Calculated properties

When CsKMgSe2 (I-4m2) is calculated with DFT-HSE06, the density is 3.294 g/cm^3, the average nearest-neighbor distance is 3.131 angstrom, the unit-cell edge length a is 4.852 angstrom, the c-axis lattice parameter is 15.17 angstrom and the average distance from the K site to its 4 nearest neighbors is 2.893 angstrom. We ran DFT-HSE06 on ScPd4Au intermetallic (F-43m, #216) and found that its formation energy is -0.57 eV atom⁻¹. We ran PET-OMAD-S (machine-learned potential) on B2 Ga1 Lu1 O6 (R-3, #148) and found that its K0 is 148 GPa. When ordered Mg0.75Cd0.25Te (P-4m2, #115) is calculated with PBE0-1/3, the volume is 33.9 Å3/atom. When Lu2O3 (I213) is measured, the volume is 13.94 Å³/atom (diffraction). We ran rev-vdW-DF2 on lutetium oxide (Lu2O3) (C2/m, #12) and found that its volume is 13.0 Å3/atom. We ran HISS on Ti4WPd3 (P4/mmm) and found that its DOS within ~0.2 eV of EF is 0.771 states/eV per atom. We ran DFT-PBEsol on gallium aluminum bismuth antimonide (GaAlBiSb) (Cc, #9) (+4.5% shear, axes [001] and [010]) and found that its strain energy is 5.306 meV per atom and its tangential stress is 1.265 GPa. We ran rev-vdW-DF2 on yttrium nickel silicide (Y2Ni2Si) (Immm, #71) and found that its DOS within ~0.2 eV of EF is 0.724 states/eV per atom. We ran SCAN+rVV10 on Cl1 La1 O4 Sb2 (P4/mmm, #123) and found that its conduction-band effective mass is 0.29 m_0. We ran B3PW91 on CdAlAsSe (R3m) (-3% biaxial strain in the (0001) plane) and found that its theoretical E_gap is 2.21 eV. We ran DFT-PBEsol on ordered SrBr0.75Cl1.25 (Pm, #6) (+3.6% shear, axes [100] and [010]) (remark: without LO-TO splitting) and found that its maximum zone-center phonon frequency (no LO-TO splitting) is 202 cm^-1. When ordered SrGa1.5Al2.5 (P-4m2, #115) is calculated with DFT-PBEsol, the DOS within ~0.2 eV of EF is 0.251 states/eV per atom. When titanium tungsten germanide (TiWGe) (P-62m, #189) is calculated with rev-vdW-DF2, the DOS within ~0.2 eV of EF is 0.856 states/eV per atom. When Be2HgZnSe4 (Cm) is calculated with DFT-r2SCAN, the formation energy is -0.66 eV atom⁻¹. We ran DFT-PBEsol on Au2 Ge1 S1 Se2 (Cmc2_1, #36) and found that its lowest optical phonon frequency at Γ (imaginary shown as negative) is 26.87 cm^-1. When NaInSnO4 (I-4) (on the lattice of NaInGeO4) is calculated with DFT-PBEsol, the lowest optical phonon frequency at Γ (imaginary shown as negative) is 125.6 cm^-1, the average high-frequency dielectric constant is 3.546, the n∞ (orientational average) is 1.883 and the birefringence Δn (ne − no) is 0.077.